Simulation summary

We ran GFN1-xTB (tight binding) on monoclinic SnCSi6 (Pm) and found that its atomic volume is 20 Å³/atom.

When monoclinic yttrium niobate (YNbO4) (P2_1) is calculated with MACE-MPA-0 (machine-learned potential), the atomic volume is 13 Å³/atom. In experiments on YNbO4 (C2/c), the volume is 12.22 Å³/atom (diffraction).

We ran PET-OMat-S+D3(BJ) (machine-learned potential) on rhombohedral Bi2SSeTe (R3m) and found that its atomic volume is 29 Å³/atom.

We ran PET-OMat-S (machine-learned potential) on trigonal Al3As2Sb (P3m1) and found that its atomic volume is 26 Å³/atom.

We ran GGA-PBEsol on orthorhombic Nb2W3 (Fmmm) and found that its atomic volume is 16 Å³/atom.

We ran DFT-LDA on monoclinic TiBr2Cl2 (C2) and found that its atomic volume is 25 Å³/atom.

When tetragonal Hf2Au (I4/mmm) is calculated with PET-OMat-S (machine-learned potential), the atomic volume is 21 Å³/atom. In the lab, it shows a volume of 20.19 Å³/atom (diffraction).

We ran SevenNet-l3i5 (machine-learned potential) on cubic NaTi2O4 (Fd-3m) and found that its atomic volume is 12 Å³/atom. When NaTi2O4 (Pnma) is measured, the volume is 10.51 Å³/atom (diffraction).

We ran r²SCAN on rhombohedral ordered Hg0.8Zn0.2S (R3m) and found that its atomic volume is 25 Å³/atom.

We ran MACE-MPA-0 (machine-learned potential) on GaAlO3 (R3c) and found that its atomic volume is 9 Å³/atom.

We ran GGA-PBE on trigonal TiMoN2 (P-3m1) and found that its atomic volume is 10 Å³/atom.

When monoclinic In3GaAlPAs4 (Cm) is calculated with PET-OMat-S (machine-learned potential), the atomic volume is 26 Å³/atom.

When BaCu (P63/mmc) is calculated with MACE-MPA-0 (machine-learned potential), the atomic volume is 37 Å³/atom.

We ran DFT-LDA on W2Ag (Fmmm) and found that its atomic volume is 16 Å³/atom.

When monoclinic ZrAsPS6 (Pm) is calculated with PET-OMAD-S (machine-learned potential), the atomic volume is 25 Å³/atom.

When orthorhombic CdHg2Zn2Te5 (Imm2) is calculated with MACE-MPA-0 (machine-learned potential), the atomic volume is 34 Å³/atom.

When rhombohedral Ta2CAl (R-3m) is calculated with GGA-PBEsol, the atomic volume is 14 Å³/atom.

When SnSi3 (R3m) is calculated with GGA-PBE, the atomic volume is 24 Å³/atom.

We ran GGA-PBEsol on monoclinic Hf2ZrTiO8 (Pm) and found that its atomic volume is 11 Å³/atom.

We ran SevenNet-l3i5 (machine-learned potential) on spinel cadmium gallate (Fd-3m) and found that its atomic volume is 12 Å³/atom.

We ran PET-OMAD-S+D3(BJ) (machine-learned potential) on monoclinic TeSe11 (C2) (remark: doubtful: it relaxed to a cell whose proportions differ from the given one's by over 8%) and found that its atomic volume is 23 Å³/atom.

We ran GGA-PBEsol on trigonal Sr3Zn6As2PSb3 (P31m) and found that its atomic volume is 24 Å³/atom.

When rhombohedral Zn3S2Se (R3) is calculated with Stillinger-Weber (force field), the atomic volume is 21 Å³/atom.

We ran PET-OMat-S (machine-learned potential) on rhombohedral ordered Cs0.5K0.5Br (R-3m) and found that its atomic volume is 44 Å³/atom.